Computed values

As measured, WS2 (P63/mmc) has a work function of 4.9 eV (monolayer, doped). Calculations on a 2D form of WS2 [Pmn2_1] (2-layer-thick film) with rev-vdW-DF2 yield a work function Φ of 5.80 eV.
With r2SCAN+rVV10, we obtain for the (010) surface plane of PdNiGeSi [P2_1/m] (slab thickness = 6.9 Å) a work function Φ of 4.72 eV.
In the lab, Cu (Fm-3m) shows a work function of 4.7 eV (approximate value, photoelectric). With PBEsol, we obtain for the (10-11) surface plane of hcp Cu [P6_3/mmc] (slab thickness = 3.9 Å) a work function Φ of 4.86 eV.
As measured, Cd (P63/mmc) has a work function of 4.22 eV (polycrystal or average over low-index faces). With LDA, we obtain for the (001) surface plane of Cd [I4/mmm] (slab thickness = 13.0 Å) a work function Φ of 4.17 eV.
With PBE, we obtain for the (101) surface of La2Ni2In [P4/mbm] (3.5 Å film) a work function Φ of 2.54 eV.
With revPBE, we obtain for the (010) surface plane of TaWMo2Si8 [Cmm2] (slab thickness = 3.9 Å) a work function Φ of 4.33 eV.
Calculations on the (110) surface plane of B2 RuTi [Pm-3m] (slab thickness = 10.9 Å) with r2SCAN+rVV10 yield a work function Φ of 4.66 eV.
With PBE+D3(BJ), we obtain for a 2D form of BeSiCTe [R3m] (3-layer-thick film) (remark: doubtful) a work function Φ of 4.85 eV.
In the lab, NiSi (Pnma) shows a work function of 4.84 eV. Calculations on the (110) surface of B20 NiSi [P213] (9.5 Å film) with LDA yield a work function Φ of 4.92 eV.
Calculations on the (101) surface plane of Cu2GeSe4 [I-42m] (slab thickness = 14.3 Å) with LDA yield a work function Φ of 5.61 eV.
Calculations on the (100) surface of RhCuF8 [Imm2] (6.2 Å film) with LDA yield a work function Φ of 8.87 eV.
With RPBE, we obtain for a (001)-oriented slab of ScAu2 (roughly 13 Å in thickness, outermost Au sites occupied by Ag) a work function Φ of 4.21 eV.
With AM05, we obtain for the (110) surface of In2TeSe [P4/mmm] (9.2 Å film) a work function Φ of 4.28 eV.
With PBEsol, we obtain for the (11-20) surface plane of GeC [R-3m] (slab thickness = 6.5 Å) a work function Φ of 4.70 eV.
With PBE, we obtain for the (11-20) surface of AuAg6 [R-3] (11.4 Å film) a work function Φ of 4.21 eV.
Calculations on the (001) surface plane of LiFeO2 [I4_1/amd] (slab thickness = 4.1 Å) with PBEsol yield a work function Φ of 4.78 eV.